We ran DFT (PBE) on Ba1 Ni1 O1 Se1 in Cmcm, No. 63 (+0.5% uniaxial strain parallel to [100]) and found that its mean atomic volume is 21 Å³/atom. When As1 Ga1 Ti6 in P-6m2, No. 187 ((0001) in-plane biaxial strain of -2%) is calculated with DFT (PBEsol), the mean atomic volume is 15 Å³/atom. When Rh (Fm-3m) at ambient pressure is measured, the volume is 13.75 Å³/atom (diffraction). When elemental rhodium (pressure: 5 GPa) is calculated with WC, the mean atomic volume is 13 Å³/atom. In experiments on AgBiSe2 (P-3m1), the volume is 24.80 Å³/atom (diffraction). When AgBiSe2 in R-3m is calculated with revTPSS, the mean atomic volume is 32 Å³/atom. Experiment gives unstrained KNi2In9 (P6/mmm) a volume of 23.64 Å³/atom (293 K, diffraction). When KNi2In9 in P6/mmm (-1% biaxial strain in the (11-20) plane) is calculated with PET-OMat-S (machine-learned potential), the mean atomic volume is 25 Å³/atom. As measured, unstrained LiAu3 (Pm-3m) has a volume of 15.68 Å³/atom (diffraction). We ran WC on LiAu3 in I4/mmm (+1.5% biaxial strain in the (001) plane) and found that its mean atomic volume is 16 Å³/atom. When Cd1 Cr1 Te2 in R3m, No. 160 is calculated with DFT-LDA, the mean atomic volume is 31 Å³/atom. When Sn7C in Cm is calculated with MACE-MPA-0 (machine-learned potential), the mean atomic volume is 30 Å³/atom. Measurements on LiAlO2 (P41212) at ambient pressure find a volume of 10.43 Å³/atom (345 K, diffraction). When alpha-LiAlO2 in R-3m (at 12 GPa) is calculated with PET-OMat-S (machine-learned potential), the mean atomic volume is 8 Å³/atom. When H2 Li2 O1 S1 in Pm, No. 6 is calculated with SevenNet-l3i5+D3(BJ) (machine-learned potential), the mean atomic volume is 10 Å³/atom. Experimentally, ScAlO3 (Pnma) has a volume of 9.30 Å³/atom (diffraction). When scandium orthoaluminate in C2/c, No. 15 is calculated with DFT (PBEsol), the mean atomic volume is 9 Å³/atom. We ran r²SCAN+rVV10 on B1 In1 N2 in P-6m2, No. 187 and found that its mean atomic volume is 12 Å³/atom. When LiTiS2 (P-3m1) is measured, the volume is 16.03 Å³/atom (diffraction). When 1T-lithium titanium disulfide is calculated with DFT-LDA, the mean atomic volume is 15 Å³/atom. When Ge1 Hg1 Se2 in Pmn2_1, No. 31 ((001) in-plane biaxial strain of -2.4%) is calculated with PET-MAD-S 1.6+D3(BJ) (machine-learned potential) (remark: doubtful: it relaxed to a cell whose proportions differ from the given one's by over 8%), the mean atomic volume is 24 Å³/atom. When Hf1 Se2 Te2 Zr1 in P2/m, No. 10 (-2.4% uniaxial strain parallel to [001]) is calculated with rVV10, the mean atomic volume is 28 Å³/atom. We ran PET-MAD-S 1.6 (machine-learned potential) on Al8 Co1 Cu3 in C2, No. 5 and found that its mean atomic volume is 14 Å³/atom. We ran DFT (PBE) on Al1 Cd1 Ga1 S4 in P2, No. 3 (-1% uniaxial strain parallel to [100]) and found that its mean atomic volume is 23 Å³/atom. We ran MACE-MPA-0 (machine-learned potential) on Ba3 O9 Sn1 Ti2 in P4/mmm, No. 123 (pressure: 12 GPa) and found that its mean atomic volume is 13 Å³/atom. When P4 Re1 W1 in Cm, No. 8 is calculated with DFT (PBE), the mean atomic volume is 15 Å³/atom. We ran PW91 on AgPt3B in P6/mmm and found that its mean atomic volume is 15 Å³/atom. We ran DFT (PBEsol) on TaAs in P-62m and found that its mean atomic volume is 20 Å³/atom. We ran DFT (PBE) on Cl1 Cs2 I5 Sn1 in I4mm, No. 107 (pressure: 4 GPa) and found that its mean atomic volume is 37 Å³/atom. When C2 Si1 Ti1 in R3m, No. 160 is calculated with SevenNet-l3i5 (machine-learned potential), the mean atomic volume is 12 Å³/atom. We ran MACE-MPA-0 (machine-learned potential) on C2 Nb1 Ti1 in P4/mmm, No. 123 (pressure: 4.5 GPa) and found that its mean atomic volume is 11 Å³/atom.